Simulation summary

Zn3SSe2 (No. 164) / LDA / ΔH_f: -0.49 eV atom⁻¹
YCd3 (No. 225), P = 1 GPa / PBEsol (remark: without LO-TO splitting) / top zone-centre optical mode: 166 cm⁻¹
Pt3Zn (Pm-3m), on the lattice of Pt3Sn / PBEsol / average nearest-neighbor distance: 2.833 Å / ⟨d⟩ from the Zn site to its 12 NNs: 2.833 Å
ordered Sn0.375Ge0.625 (No. 25) / LAK / density of states N(E) averaged over approximately E_F ± 0.2 eV: 0.028 states/eV per atom
MgZn2Se3 (No. 156) / LDA / CBM effective mass: 0.12 mₑ
Mo2S3Se (P21/m), -1.2% biaxial strain in the (001) plane / GFN1-xTB (tight binding) (remark: doubtful: it relaxed to a cell whose proportions differ from the given one's by over 8%) / mean atomic volume: 18.1 A^3/atom
Ti3Al5 (No. 47), uniaxial [100] strain of -2% / SevenNet-l3i5 (machine-learned potential) / elastic strain energy: 1.609 meV per atom / uniaxial stress (+ tensile, − compressive): -1.564 GPa
CaCu5-type YCu5 (P6/mmm), -1.5% biaxial strain in the (0001) plane / r2SCAN / lattice parameter a: 4.933 Å / c: 4.082 Å / crystal density: 7.849 g/cc / average nearest-neighbor distance: 2.538 Å / distance from yttrium to the closest atom in its first coordination shell: 2.848 Å / longest center-to-vertex distance in the Y coordination polyhedron: 3.202 Å [lab value: unstrained YCu5 (P6/mmm): a = 4.984, c = 4.117 Å (diffraction)]
MgCdSn2O4 (Amm2) / PBE / mean atomic volume: 15.7 A^3/atom
A-type yttria, P = 5 GPa / PBE / volumetric change: -3.387 %
AlB7P8 (No. 44) / PBE+D3(BJ) / mean atomic volume: 16.2 A^3/atom
Au4Ag (R-3m) / PBE / ΔH_f: -0.02 eV atom⁻¹
ordered Ba0.5Sr0.5HfAg2Bi2 (No. 160) / PBE (remark: doubtful) / density of states N(E) averaged over approximately E_F ± 0.4 eV: 0.546 states/eV per atom
ordered Sn0.5Ge0.5 (No. 186) / r2SCAN / bulk modulus K: 55 GPa
Cs5RbBr6 (No. 10), fixed Cs5RbI6 cell / HSE06 / computed band gap: 4.74 eV
TiCu3O4 (P2/m), at 1.5 GPa / r2SCAN / computed band gap: 0.40 eV [lab value: TiCu3O4 (phase not stated) at ambient pressure: optical gap = 2.15 eV (powder, Tauc plot with exponent 1/2, UV-Vis DRS Tauc plot)]